Calculated properties

2H-silicon carbide, -2% biaxial strain in the (0001) plane
functional: PET-OMAD-S (machine-learned potential)
average volume per atom: 10.0 Å³ per atom
observed: unstrained SiC (P63mc): volume = 10.34 Å³/atom (diffraction)

Ga2Al3As4Sb (space group R3m)
functional: PBE+D3(BJ)
average volume per atom: 24.2 Å³ per atom

V2SeTe (space group C2/m)
functional: DFT-PBEsol
average volume per atom: 18.0 Å³ per atom

In2Ga2Sb3P (space group R3m)
functional: r2SCAN+D4
average volume per atom: 29.3 Å³ per atom

MoPt2 (space group Immm)
functional: DFT-PBEsol
average volume per atom: 14.9 Å³ per atom
observed: volume = 15.06 Å³/atom (diffraction)

CdCuB4H16 (space group Cmm2)
functional: DFT-PBEsol
average volume per atom: 8.0 Å³ per atom

hexagonal boron nitride, +0.5% biaxial strain in the (0001) plane
functional: rev-vdW-DF2
average volume per atom: 9.0 Å³ per atom
observed: unstrained BN (P63/mmc): volume = 9.04 Å³/atom (diffraction)

Fe2CoPd (space group P4/mmm), +0.8% uniaxial strain along [100]
functional: RPBE
average volume per atom: 13.2 Å³ per atom

Hf2Nb2CN3 (space group R-3m)
functional: DFT-r2SCAN
average volume per atom: 11.3 Å³ per atom

SnSi5C6 (space group P3m1), -4.5% biaxial strain in the (0001) plane
functional: DFT-PBE
average volume per atom: 10.5 Å³ per atom

vanadium dioxide (VO2) (space group Pmc21)
functional: MACE-MPA-0 (machine-learned potential)
remark: not the ground state
average volume per atom: 11.4 Å³ per atom
observed: VO2 (P21/c): volume = 9.84 Å³/atom (diffraction)

Al3P2As (space group P3m1)
functional: r2SCAN+rVV10
average volume per atom: 21.1 Å³ per atom

Mg5ZnO6 (space group C2/m), -1.2% uniaxial strain along [100]
functional: CHGNet 0.3.0 (machine-learned potential)
average volume per atom: 9.7 Å³ per atom

Mg2SnSiO6 (space group R3)
functional: DFT-r2SCAN
average volume per atom: 9.9 Å³ per atom

In7PAs6 (space group R3)
functional: r2SCAN+D3(BJ)
average volume per atom: 27.7 Å³ per atom

Mn3AlC (space group Pm-3m), -0.8% uniaxial strain along [110]
functional: DFT-PBE
average volume per atom: 10.9 Å³ per atom